We ran DFT-PBE on orthorhombic ScMg₂Ni (space group Cmcm) and found that its calculated VBM–CBM gap is 0.0 eV.
We ran DFT-HSE06 on hexagonal CsTaSe₃ (space group P6₃mc) and found that its calculated direct gap E_g^dir is 0.55 eV.
When tetragonal rubidium tetrafluoroborate (space group I4₁/amd) is calculated with DFT-r2SCAN, the cell volume per atom is 15 A^3/atom. When RbBF4 (Pnma) is measured, the volume is 15.61 Å³/atom (diffraction).
We ran r2SCAN+rVV10 on monoclinic K2ReBr6 (space group P21/c) and found that its cell volume per atom is 30 A^3/atom. In experiments on K2ReBr6 (Fm-3m), the volume is 31.65 Å³/atom (diffraction).
When ThHBr (space group R-3m) is calculated with r2SCAN+rVV10, the crystal density is 8.07 g/cm^3, the formation energy with respect to competing phases is 22 meV atom⁻¹, the E_coh is 4.51 eV atom⁻¹ and the total DOS at the Fermi energy is 0.36 per eV per atom.
When rhombohedral Al₃C₂N₃ (space group R3m) is calculated with DFT-PBE, the net magnetic moment μ is 0.0 Bohr magnetons per atom.
When monoclinic K₂Au₂P₂Se₆ (space group C2/m) is calculated with r2SCAN+rVV10, the enthalpy of formation is -0.5 eV atom⁻¹.
When monoclinic NaTiF₅ (space group P2₁/m) is calculated with r2SCAN+rVV10, the formation energy with respect to competing phases is 55 meV atom⁻¹.